First-principles data

Calculations on Ge3Si in P3m1, No. 156 (+1.5% biaxial strain in the (0001) plane, other dimensions held) with r2SCAN meta-GGA yield a calculated minimum vertical band gap of 0.275 eV. With revPBE, we obtain for GaYO3 in R-3c, No. 167 a calculated minimum vertical band gap of 3.806 eV. Calculations on SnPbZr2O6 in Pmm2, No. 25 (-0.75% uniaxial strain along [010]) with HSE06@PBE yield a calculated minimum vertical band gap of 2.764 eV. Calculations on TaNbO5 in Pmm2 (+1.12% shear strain between [100] and [001]) with HSE06@PBE yield a calculated minimum vertical band gap of 4.617 eV. With GW (G0W0 from PBE), we obtain for zinc-blende ZnSe in F-43m a calculated minimum vertical band gap of 2.397 eV. Experiment gives it a band gap of 2.82 eV. Calculations on a sheet of CdI2 (+0.8% biaxial strain in its plane) with MS2 yield a calculated minimum vertical band gap of 3.054 eV. Calculations on a 2D form of GaTe with PBE0@PBE yield a calculated minimum vertical band gap of 3.179 eV. Calculations on LaLuAl2O6 in I-42m with PW91 yield a calculated minimum vertical band gap of 3.956 eV. Calculations on perovskite-type RbNbO3 in Amm2, No. 38 with GW (G0W0 from PBE) yield a calculated minimum vertical band gap of 4.350 eV. Calculations on ZrPtS4 in P2/m, No. 10 with rVV10 yield a calculated minimum vertical band gap of 0.834 eV. With HSE06@PBE, we obtain for Al5PAs4 in I-4, No. 82 (-4.5% biaxial strain in the (001) plane) a calculated minimum vertical band gap of 2.025 eV. With RPBE, we obtain for NaLiI6O16 in P-4, No. 81 (-1.6% biaxial strain in the (100) plane) (remark: doubtful: the cells may differ in a second way, such as a distortion that only some of them made, so their differences needn't come from the stated change) a calculated minimum vertical band gap of 2.950 eV. Calculations on NaPO3 in R-3c, No. 167 (-3% biaxial strain in the (0001) plane) with GLLB-SC yield a calculated minimum vertical band gap of 7.420 eV. With revPBE+D3(BJ), we obtain for γ-Si3N4 in Fd-3m, No. 227 a calculated minimum vertical band gap of 3.551 eV. Experiment gives Si3N4 (Fd-3m) a band gap of 4.8 eV (cubic spinel, powder, soft X-ray absorption and emission spectroscopy). Calculations on tausonite (SrTiO3) (+2% biaxial strain in the (001) plane) with GW (G0W0 from PBE) yield a calculated minimum vertical band gap of 3.541 eV. In the lab, unstrained SrTiO3 (cubic perovskite, Pm-3m) shows a smallest direct gap of 3.75 eV (Γ-Γ). With r2SCAN+D3(BJ), we obtain for a 2D form of GaS a calculated minimum vertical band gap of 3.265 eV.